Simulation summary

Compound  Symmetry  System  Theory  Result  lab value
Ba17O16  I4/m  -  optB86b-vdW  average volume per atom 21.7 Å^3/atom  -
CeHf₃Zr₄O₁₆  I-4m2  -  r2SCAN meta-GGA  formation enthalpy -3.71 eV atom⁻¹  -
DyNiAl₄  Cmcm  -  r2SCAN meta-GGA  rms Fermi velocity 6.12 10⁵ m/s; middle plasma frequency divided by the lowest 1.6  -
Ra₂Pd₂Au  Cmcm  -  r2SCAN meta-GGA  calculated density 9.38 g/cm³; energy relative to competing phases 23 meV per atom; cohesive energy of the solid 3.48 eV atom⁻¹; N(EF) 0.38 per eV per atom  -
Sc₃Se₄  C2/m  -  r2SCAN+rVV10  magnetic moment 0.00 μB per atom  -
Zr5Al2SiN  Cc  -  r2SCAN meta-GGA  r2SCAN electron-phonon resistivity at 300 K in the lowest-resistivity direction, including any SOC correction 129.67 μΩ-cm  -
CaCo₂GeO₆  C2/m  temperature: 300  HSE06 hybrid DFT  highest principal lattice thermal conductivity at 300 K from the Peierls–Boltzmann equation with the HSE06 hybrid functional 29.49 W/(m K); isotopically pure mean κL at 300 K (HSE06, BTE) 22.38 W/(m K); fractional four-phonon scattering rate Γ4/Γ_tot of heat-carrying phonons at 300 K from the HSE06 Boltzmann transport equation (BTE) 4.0 %; phonon MFP at 50% of cumulative κL at 300 K from the HSE06 Boltzmann transport equation 43.8 nm; a-axis lattice thermal conductivity at 300 K (BTE, HSE06) 29.49 W/(m K); BTE-calculated LTC along the b axis at 300 K using HSE06 28.61 W/(m K)  -
ZnGeN₂  I-42d  -  r2SCAN+rVV10  formation enthalpy -0.39 eV atom⁻¹  -
CaPo  Fm-3m  -  DFT (PBEsol)  compression modulus 36 GPa  -
WMoTe₂S₂  Pmma  -  HSE06 hybrid DFT  calculated min. direct gap 1.30 eV  -
LiMgCuGa  F-43m  -  r2SCAN, harmonic  r2SCAN frequency of the lowest optical mode at Γ (negative values denote imaginary frequencies) 142 1/cm; max. phonon frequency at q = 0 (r2SCAN, without NAC) 400 1/cm; ω_min at cell-doubling q-points (r2SCAN, negative if imaginary) 87 1/cm; r²SCAN minimum phonon frequency (negative if imaginary, otherwise set to 0) 0 1/cm; highest lattice vibrational frequency from the r2SCAN meta-GGA 419 1/cm; average phonon frequency (r2SCAN) 216 1/cm  -
Lu₂CdO₄  Fd-3m  -  r2SCAN meta-GGA  compression modulus 138 GPa  -
Ti₇Cd₃C₄  R-3m  -  r2SCAN meta-GGA  calculated density 6.00 g/cm³; energy relative to competing phases 42 meV per atom; cohesive energy of the solid 5.41 eV atom⁻¹; N(EF) 0.34 per eV per atom  -
Sm₃VO₇  C2/m  -  r2SCAN meta-GGA  formation enthalpy -3.48 eV atom⁻¹  -
ScHf₂NbN₄  Cmmm  -  r2SCAN meta-GGA  modulus of rigidity 168 GPa; Young's modulus 419 GPa  -
Cs3In5Cl12  Im-3m  -  r2SCAN+rVV10  calculated density 3.79 g/cm³; energy relative to competing phases 89 meV per atom; cohesive energy of the solid 3.14 eV atom⁻¹; N(EF) 0.16 per eV per atom  -
Sn4O2IBrF2  Pmna  -  MS2  formation enthalpy -1.40 eV atom⁻¹  -
Sr₄Sb₂Se  Cc  carriers: both  HSE06 hybrid DFT  minimum vertical separation between the two lowest conduction bands near the CBM (HSE06, up to 5 eV) 0.13 eV; smallest eigenvalue of the HSE06 hole effective mass tensor 0.28 m_0; HSE06 hole effective mass along the heaviest direction 0.80 m_0; assured hole DOS mass mdh calculated with the HSE06 hybrid functional 0.41 m_0; hole Fermi surface complexity factor (HSE06) 0.9; assured hole Fermi surface complexity factor (HSE06) 0.9  -
In₃SnO₆  Ia-3  -  r2SCAN+rVV10  calculated bandgap energy 0.00 eV  -
Li₃LuAt₆  C2/m  -  r2SCAN+rVV10  average volume per atom 35.6 Å^3/atom  -
Zn(IO₃)₂  P2₁  -  r2SCAN+rVV10  compression modulus 44 GPa  bulk modulus = 21.6 GPa (powder, high-pressure X-ray diffraction)
NH₄In₈(PH₄)I₁₀  Pm  -  r2SCAN meta-GGA  electronic contribution to the dielectric constant from r2SCAN 6.83  -
Mg2AlTi9N12  R3m  -  r2SCAN meta-GGA  absolute reflectance anisotropy between polarizations at 633 nm 22 points; red-green coordinate a* minus yellow-blue coordinate b* 26  -
PtAu3  R-3m  -  r2SCAN meta-GGA  compression modulus 181 GPa  -
RbNaMgBr₃Cl  Pmc2₁  -  DD-r2SCANH with spin-orbit coupling  minimum direct energy gap less the fundamental gap with the dielectric-dependent hybrid DD-r²SCANH 0.00 eV  -
CsRbInSb₂  Pnma  -  Boltzmann equation in r2SCAN+rVV10  off-diagonal fraction κOD/κL at 300 K (BTE, r2SCAN) 26.00 %; max/min LTC anisotropy at 300 K (DFT-r2SCAN + BTE) 1.44; 300 K lattice thermal conductivity (LTC) in the lowest-κ direction from r2SCAN Boltzmann transport calculations 0.28 W/(m K); average relative linewidth ⟨Γ/ω⟩ at 300 K from the r2SCAN phonon Boltzmann equation 2.90 %; mean phonon thermal conductivity κph at 300 K calculated using r2SCAN with van der Waals corrections 0.35 W/(m K)  -
CaZnAsP  C2/m  -  r2SCAN meta-GGA  formation enthalpy -0.80 eV atom⁻¹  -
(10-10)-oriented Sc₅Se₄ surface  R-3m  -  DFT (PBEsol)  γ_surf 0.92 J m⁻²  -
Be₅Si₃  Cmcm  -  r2SCAN meta-GGA  magnetic moment 0.00 μB per atom  -
Mg₂ZnTeO₆  R3  temperature: 300  Boltzmann equation in PET-MAD, on a structure that the potential relaxed and DFT didn't  off-diagonal share of the lattice thermal conductivity at 300 K in an MLIP-based BTE calculation 5.09 %; four-phonon scattering fraction for heat-carrying phonons at 300 K (BTE, MLIP) 7.8 %; MFP below which phonons contribute 50% of κ_lat at 300 K (ML potential, BTE) 39.1 nm; aa component of the lattice thermal conductivity tensor at 300 K (phonon Boltzmann equation, ML interatomic potential) 6.07 W/(m K); BTE-calculated LTC along the b axis at 300 K using a machine-learning force field (MLFF) 6.07 W/(m K); MLIP-based BTE lattice thermal conductivity along c at 300 K 7.05 W/(m K)  -
YTa₆O₁₂  Imm2  -  r2SCAN meta-GGA  formation enthalpy -2.98 eV atom⁻¹  -
ordered Mg₀.₂₅Zn₀.₇₅Sb  Pc  -  r2SCAN+rVV10  modulus of rigidity 28 GPa; Young's modulus 72 GPa  -